With AM05, we obtain for rhombohedral ordered Sc$_{0.25}$In$_{0.5}$Ga$_{0.25}$N (R$\bar{3}$m) a hole mass (harmonic mean over directions) of 0.451 m_e.

Calculations on tetragonal ordered Sc$_{0.5}$Al$_{0.25}$Ga$_{0.25}$N (P4/mmm) (m/n superlattice, m = 1, n = 1) with vdW-DF-cx (remark: doubtful: the gap is so narrow that the bands may be inverted) yield a hole mass (harmonic mean over directions) of 0.258 m_e.

With GGA-PBE, we obtain for Ga6P5As (Cm) a hole mass (harmonic mean over directions) of 0.198 m_e.

Calculations on cubic gallium phosphide with GGA-PBEsol yield a hole mass (harmonic mean over directions) of 0.208 m_e. As measured, GaP (F-43m) has a hole mass of 0.5 m_e (mean value).

With GGA-PBEsol, we obtain for In3AlAs2P2 (Cm) (2 + 2 superlattice) a hole mass (harmonic mean over directions) of 0.109 m_e.

Calculations on SnGeC2 (P63mc) with PBEsol+D3(BJ) yield a hole mass (harmonic mean over directions) of 0.313 m_e.

With GLLB-SC, we obtain for orthorhombic ordered In$_{0.5}$Ga$_{0.25}$Al$_{0.25}$As$_{0.5}$P$_{0.5}$ (Pmm2) (m/n superlattice, m = 3, n = 3) a hole mass (harmonic mean over directions) of 0.209 m_e.

Calculations on orthorhombic Hf$_{2}$SnZrO$_{8}$ (Cmmm) (m/n superlattice, m = 1, n = 1) with mBJ yield a hole mass (harmonic mean over directions) of 2.181 m_e.

With revPBE, we obtain for rhombohedral ordered AlAs$_{0.5}$P$_{0.5}$ (R3m) a hole mass (harmonic mean over directions) of 0.292 m_e.

Calculations on orthorhombic ordered InI$_{0.5}$Br$_{0.5}$ (Amm2) (m/n superlattice, m = 3, n = 3) with r²SCAN yield a hole mass (harmonic mean over directions) of 0.314 m_e.

With GGA-PBEsol, we obtain for Cd2Zn2TeSe2S (R3m) (1 + 1 superlattice) a hole mass (harmonic mean over directions) of 0.169 m_e.

With GGA-PBEsol, we obtain for rhombohedral LuCsS$_{2}$ (R$\bar{3}$m) a hole mass (harmonic mean over directions) of 0.485 m_e.

Calculations on wurtzite zinc selenide with r²SCAN yield a hole mass (harmonic mean over directions) of 0.335 m_e. In the lab, ZnSe (zincblende, F-43m) shows a hole mass of 0.6 m_e (300 K).

Calculations on monoclinic ordered Sn$_{0.25}$Ge$_{0.75}$S$_{0.5}$Te$_{0.25}$Se$_{0.25}$ (Pm) (m/n superlattice, m = 2, n = 2) with DFT-LDA (remark: doubtful: the gap is so narrow that the bands may be inverted) yield a hole mass (harmonic mean over directions) of 0.455 m_e.

Calculations on trigonal lanthanum lutetium oxide (LaLuO$_{3}$) (P3m1) with GGA-PBE (remark: doubtful) yield a hole mass (harmonic mean over directions) of 1.138 m_e.

With r²SCAN, we obtain for orthorhombic calcium chloride (Pnnm) (remark: doubtful) a hole mass (harmonic mean over directions) of 3.625 m_e.

With DFT-LDA, we obtain for orthorhombic MgSrCa$_{2}$Si$_{2}$ (Pmc2$_{1}$) (m/n superlattice, m = 1, n = 1) (remark: doubtful: the gap is so narrow that the bands may be inverted) a hole mass (harmonic mean over directions) of 0.298 m_e.

With GFN1-xTB (tight binding), we obtain for hexagonal tungsten disulfide (WS$_{2}$) (P6$_{3}$/mmc) a hole mass (harmonic mean over directions) of 0.640 m_e. In experiments on WS2 (single layer, P63/mmc), the hole mass is 0.4 m_e (monolayer, film, 110 K, ARPES).

With r²SCAN, we obtain for rhombohedral FeScBi$_{2}$O$_{6}$ (R3) (m/n superlattice, m = 1, n = 1) a hole mass (harmonic mean over directions) of 1.660 m_e and a largest spin moment on one atom of 4.094 μB.

With GGA-PBEsol, we obtain for orthorhombic ordered In$_{0.25}$Al$_{0.75}$P (Amm2) a hole mass (harmonic mean over directions) of 0.297 m_e.

Calculations on trigonal ordered Al$_{0.5}$Ga$_{0.5}$As (P3m1) (m/n superlattice, m = 1, n = 1) with GGA-PBEsol yield a hole mass (harmonic mean over directions) of 0.162 m_e.

Calculations on monoclinic ordered Al$_{0.5}$Ga$_{0.5}$B$_{2}$N$_{3}$ (Pm) (m/n superlattice, m = 1, n = 1) with vdW-DF-C09 yield a hole mass (harmonic mean over directions) of 0.793 m_e.

Calculations on CsRbSnCl6 (F-43m) (1 + 1 superlattice) with GGA-PBE (remark: doubtful) yield a hole mass (harmonic mean over directions) of 1.954 m_e.

Calculations on ScGaAlBP4 (P1) (2 + 2 superlattice) with RPBE yield a hole mass (harmonic mean over directions) of 0.779 m_e.